{"compound": "AlBNP", "space_group": "P3m1", "system": "+1.5% biaxial strain in the (0001) plane", "method": "vdW-DF3-opt2", "V/N [Å³/atom]": 11.9}
{"compound": "PtTl₂F₆", "space_group": "Fm3̄m, No. 225", "method": "DFT-HSE06", "theoretical band gap E_g [eV]": 4.33}
{"compound": "Ag3SbO4", "space_group": "P-43n", "method": "TM", "near-Fermi-level density of states (DOS, window half-width ≈ 0.4 eV) [states/eV per atom]": 0.403}
{"compound": "AgCdGaSe3", "space_group": "Cm", "method": "DFT-r2SCAN", "remark": "without LO-TO splitting", "highest optical phonon frequency at Γ [1/cm]": 265}
{"compound": "GeSb₃", "space_group": "R3̄m, No. 166", "method": "DFT-PBEsol", "minimum optical phonon frequency ω_min at the Γ point (imaginary modes negative) [1/cm]": 36.74}
{"compound": "Heusler HfPd2Sn", "space_group": "Fm-3m", "method": "MACE-MPA-0 (machine-learned potential)", "compression modulus [GPa]": 146}
{"compound": "AlMo₂", "space_group": "I4/mmm, No. 139", "method": "PBEsol+DMFT", "theoretical band gap E_g [eV]": 0.00}
{"compound": "Pd₂YLa", "space_group": "Fm3̄m, No. 225", "method": "DFT-HSE06", "remark": "doubtful: it includes the strain energy of another functional's geometry", "formation energy from the elements [eV per atom]": -0.93}
{"compound": "Al₂PdRu", "space_group": "P4/mmm, No. 123", "method": "PET-OMAD-S (machine-learned potential)", "θ_D^el [K]": 481.5}
{"compound": "RhNaRb₂F₆", "space_group": "Fm3̄m, No. 225", "method": "DFT-HSE06", "lattice parameter a [Å]": 8.547, "calculated density [g/cm^3]": 4.370, "⟨d_NN⟩ [Å]": 2.222, "measured": "a = 8.492 Å (diffraction), density = 4.42 g/cm³ (elpasolite, powder)"}
{"compound": "Y2LuAlO6", "space_group": "R-3", "method": "DFT-PBEsol", "V/N [Å³/atom]": 12.0}
{"compound": "HgCd₅S₄Te₂", "space_group": "P1, No. 1", "method": "DFT-HSE06", "theoretical band gap E_g [eV]": 1.15}
{"compound": "Pt₃SeS₃Te₂", "space_group": "P3m1, No. 156", "system": "biaxially strained by +2.4% in the (0001) plane, cell otherwise fixed", "method": "rVV10", "minimum optical phonon frequency ω_min at the Γ point (imaginary modes negative) [1/cm]": 25.96}
{"compound": "Zn₂TaMg", "space_group": "Fm3̄m, No. 225", "method": "DFT-r2SCAN", "theoretical band gap E_g [eV]": 0.00}
{"compound": "GeS2", "space_group": "I41/amd", "method": "DFT-r2SCAN", "theoretical min. direct gap [eV]": 1.306}
{"compound": "nickel disilicide (NiSi₂)", "space_group": "Pnnm, No. 58", "method": "DFT (LDA)", "near-Fermi-level density of states (DOS, window half-width ≈ 0.4 eV) [states/eV per atom]": 0.322}
{"compound": "Cu₂Sc₂Ba₃O₅S₂", "space_group": "I4/mmm, No. 139", "method": "DFT-PBEsol", "static dielectric constant κ": 24.0}
{"compound": "SnInTi₄C₂", "space_group": "P6̄m2, No. 187", "method": "DFT-r2SCAN", "near-Fermi-level density of states (DOS, window half-width ≈ 0.2 eV) [states/eV per atom]": 0.358}
{"compound": "Ir₂ZrSc", "space_group": "Fm3̄m, No. 225", "method": "DFT-PBEsol", "formation energy from the elements [eV per atom]": -0.89}
{"compound": "MgNi", "space_group": "P4/mmm", "method": "r2SCAN+SOC", "near-Fermi-level density of states (DOS, window half-width ≈ 0.2 eV) [states/eV per atom]": 0.415}
{"compound": "MoNbAs₂", "space_group": "P3m1, No. 156", "method": "PET-OMat-S (machine-learned potential)", "V/N [Å³/atom]": 17.0}
{"compound": "YTaO4", "space_group": "I41/amd", "method": "WC", "remark": "doubtful: it includes the strain energy of another functional's geometry", "formation energy from the elements [eV per atom]": -3.36, "measured": "YTaO4 (M' monoclinic, P2/c): formation enthalpy = -2067 kJ/mol (powder, 298 K, oxide melt solution calorimetry with literature oxide enthalpies)"}
{"compound": "Rh₂FeNb₃", "space_group": "P4/mmm, No. 123", "method": "DFT-PBEsol", "net magnetization [μ_B/atom]": 0.08}
{"compound": "HgZnMgO₃", "space_group": "P2/m, No. 10", "system": "-2% uniaxial deformation along [001]", "method": "DFT-r2SCAN", "minimum optical phonon frequency ω_min at the Γ point (imaginary modes negative) [1/cm]": 66.79, "average electronic part of the relative permittivity": 5.433, "directionally averaged long-wavelength refractive index": 2.331}